DFT results

compound  symmetry  system  measured  theory  result
C18H4F4N4S4  P-1  at 1 GPa  C18H4F4N4S4 (P-1): a = 3.855, b = 6.64, c = 16.61 Å (single crystal, single-crystal X-ray diffraction, on the paper's own axes)  HSE06+D3  cell parameter a 4.227 Å; length of lattice vector b 6.456 Å; c lattice constant 15.06 Å; ρ 2.010 g/cc; average nearest-neighbor distance ⟨dNN⟩ 1.317 Å; shortest H–neighbor distance in the first coordination shell 1.079 Å
Sr3MnN3  Cmcm  -  -  DFT-r2SCAN  cell parameter a 8.714 Å; length of lattice vector b 10.69 Å; c lattice constant 5.407 Å; ρ 4.746 g/cc; average nearest-neighbor distance ⟨dNN⟩ 2.115 Å
MnPtCo₃Ni₃  Amm2  -  -  DFT-PBEsol  cell parameter a 3.587 Å; length of lattice vector b 7.020 Å; c lattice constant 7.204 Å; ρ 11.04 g/cc; average nearest-neighbor distance ⟨dNN⟩ 2.481 Å; shortest Mn–neighbor distance in the first coordination shell 2.483 Å
C₁₈H₁₄O₂S₂  P1̄  -  -  r2SCAN+D3(BJ)  cell parameter a 3.808 Å; length of lattice vector b 9.832 Å; c lattice constant 10.66 Å; ρ 1.476 g/cc; average nearest-neighbor distance ⟨dNN⟩ 1.166 Å; shortest S–neighbor distance in the first coordination shell 1.725 Å
Fe₂PtNiN  P4/mmm  at 5 GPa  -  DFT-PBEsol  cell parameter a 3.769 Å; c lattice constant 3.761 Å; ρ 11.80 g/cc; average nearest-neighbor distance ⟨dNN⟩ 2.038 Å; shortest N–neighbor distance in the first coordination shell 1.880 Å; maximum distance from N to its first-shell neighbors 1.884 Å
cinnabar-type HgSe  -  at 1 GPa  HgSe (tiemannite, F-43m) at ambient pressure: density 8.239 g/cm³ (calculated from X-ray cell)  r2SCAN+D3(BJ)  cell parameter a 4.255 Å; c lattice constant 9.754 Å; ρ 9.104 g/cc; average nearest-neighbor distance ⟨dNN⟩ 2.534 Å; shortest Hg–neighbor distance in the first coordination shell 2.534 Å; maximum distance from Hg to its first-shell neighbors 2.534 Å
LiOsBi2O6  R3  -  -  DFT-PBEsol  cell parameter a 5.612 Å; c lattice constant 13.82 Å; ρ 9.397 g/cc; average nearest-neighbor distance ⟨dNN⟩ 2.055 Å
NbFePd₄  Cmmm  -  -  DFT-PBEsol  cell parameter a 3.858 Å; length of lattice vector b 11.56 Å; c lattice constant 3.871 Å; ρ 11.05 g/cc; average nearest-neighbor distance ⟨dNN⟩ 2.674 Å